First-principles data

NiTa2F12 [P-1]
functional: r²SCAN+rVV10
mean atomic volume: 13 Å³/atom

Pd6Ag5Sn [P2/m], neutral Ag-on-Pd antisite (next to 6 Ag, 4 Pd and 2 Sn), 24-atom cell
functional: r²SCAN+SOC
DOS near EF (about ±0.4 eV): 0.260 states/eV per atom

Ta4NbC5 [I4/m], (001) surface, 4.4 Å film
functional: GGA-PBEsol
specific surface energy: 2.0 J/m2

orthorhombic cadmium selenate (CdSeO4) [Pmn21], (100) surface plane, t_film = 13.1 Å
functional: MACE-MPA-0+D3(BJ) (machine-learned potential)
specific surface energy: 0.6 J/m2

monoclinic TiZrHfN2 [Cm]
functional: PET-MAD-S 1.6 (machine-learned potential)
formation energy: -1.6 eV per atom

TiCu4 [Pnma], (100) surface, 6.7 Å film
functional: HISS
work function Φ: 4.1 eV

trigonal Co4MoNb(10-10) surface [P-3m1], t_film = 8.1 Å
functional: GGA-PBEsol
work function Φ: 4.4 eV

2H-tantalum diselenide, Fe at the Ta position (Fe_Ta), sublattice concentration 1/8
functional: optB88-vdW
DOS near EF (about ±0.4 eV): 0.515 states/eV per atom
spin polarisation near the Fermi level: -0.48 %
net spin magnetic moment per cell: 0.662 Bohr magnetons
largest atomic spin magnetic moment: 0.143 Bohr magnetons

trigonal CrMoWC3(11-20) surface [P3m1], t_film = 7.1 Å
functional: r²SCAN
⟨dNN⟩: 2.032 Å
film thickness measured between the outermost atomic centers: 5.629 Å
minimum nearest-neighbour distance: 1.888 Å

trigonal CdYbGe [P31m], neutral Cd antisite on the Ge site (Cd_Ge) (next to 6 Cd and 3 Yb), cell size N_atoms = 27
functional: GGA-PBEsol
mean outward displacement of first-shell atoms from the defect site: 0.011 Å
maximum host-atom displacement: 0.092 Å

tetragonal NiHf4Si(101) surface [P4/mcc], t_film = 8.0 Å
functional: r²SCAN
work function Φ: 3.6 eV

tetragonal Sn2InAg(110) surface [P4/mmm], t_film = 11.7 Å
functional: optB88-vdW
DOS near EF (about ±0.2 eV): 0.482 states/eV per atom

cubic Fe2MnSi [Fm-3m], Sb at the Mn position (Sb_Mn), sublattice concentration 1/8
functional: PET-OMat-S (machine-learned potential)
substitution energy E_sub: 2.2 eV

CaCu8As4 [I4/m], (101) surface, 7.1 Å film
functional: LDA
work function Φ: 4.8 eV

BaHf4S8 [R-3m], N substituting for S (site 2 of 2), 1 in 16
functional: GGA-PBEsol
DOS near EF (about ±0.4 eV): 0.282 states/eV per atom

monoclinic V2Hf2C3 [C2/m], Zr at the Hf position (Zr_Hf), sublattice concentration 1/10
functional: r²SCAN
DOS near EF (about ±0.4 eV): 0.394 states/eV per atom

monoclinic Ni2PtPdSi4 [Pm]
functional: SevenNet-0 (machine-learned potential)
bulk elastic modulus: 160 GPa

tetragonal CdLiAgSiSe4 [I-4]
functional: HSE
calculated energy band gap: 2.1 eV

monoclinic Ni3TiSi4 [Pm], neutral Ti self-interstitial (Ti_i), cell size N_atoms = 32
functional: r²SCAN+rVV10
remark: doubtful: a label or description may not fit the structure that was computed
DOS near EF (about ±0.4 eV): 0.462 states/eV per atom

orthorhombic Zn4La4SiGe3 [Imm2]
functional: PET-OMAD-S (machine-learned potential)
bulk elastic modulus: 73 GPa

Zr2Ta2WC5 [Cm], neutral Zr vacancy (site 1 of 2), 30-atom cell, from the pure elements
functional: GGA-PBEsol
defect formation enthalpy ΔHf: 5.9 eV

tetragonal Ru2La2GeSi [P4mm], neutral Ge antisite on the Si site (Ge_Si), vs. pure elements, 24 atoms/cell
functional: r²SCAN
defect formation enthalpy ΔHf: 0.3 eV

tetragonal TiZnBaSe4(100) surface [P4/nbm], t_film = 12.2 Å
functional: GGA-PBEsol
ionization potential (IP): 5.8 eV

orthorhombic Rh5Sc6Ge(001) surface [Immm], t_film = 13.7 Å
functional: HSE03
remark: doubtful: it includes the strain energy of another functional's geometry
specific surface energy: 1.6 J/m2

tetragonal Ti3GeO8 [P-4m2], neutral missing Ge atom (v_Ge), cell size N_atoms = 48
functional: HSE
remark: doubtful
calculated largest energy gap near the Fermi level: 1.465 eV

orthorhombic Ru6WTi2Ta3 [Imm2]
functional: r²SCAN+rVV10+SOC
DOS near EF (about ±0.4 eV): 0.582 states/eV per atom

monoclinic Pb12Mg3TeS11Se3 [Cm]
functional: GGA-PBEsol
calculated largest energy gap near the Fermi level: 0.296 eV
calculated E_LUMO − E_HOMO: 0.296 eV

orthorhombic silver tricyanomethanide (AgC4N3) [Ima2]
functional: HSE06+D3
unit cell dimension a: 7.896 Å
length of lattice vector b: 10.26 Å
length of lattice vector c: 6.358 Å
expt.: a = 8.008, b = 10.072, c = 6.228 Å (single crystal, 250 K, single-crystal X-ray diffraction, on the paper's own axes)

hexagonal In5CuNi6 [P-6m2], Cd at the In position (Cd_In) (site 2 of 4), sublattice concentration 1/15
functional: MACE-MPA-0 (machine-learned potential)
substitution energy E_sub: 0.4 eV

trigonal Cd2MgSe2Te [P3m1]
functional: HSE
calculated largest energy gap near the Fermi level: 1.305 eV
calculated E_LUMO − E_HOMO: 1.305 eV

monoclinic Au2MgSrGe2 [C2/m], Li at the Au position (Li_Au), sublattice concentration 1/8
functional: PET-MAD-S 1.6 (machine-learned potential)
substitution energy E_sub: 0.1 eV

trigonal InCaCsBr6 [P312], Rb at the Cs position (Rb_Cs), sublattice concentration 1/6
functional: GGA-PBEsol
calculated largest energy gap near the Fermi level: 2.870 eV
calculated E_LUMO − E_HOMO: 2.870 eV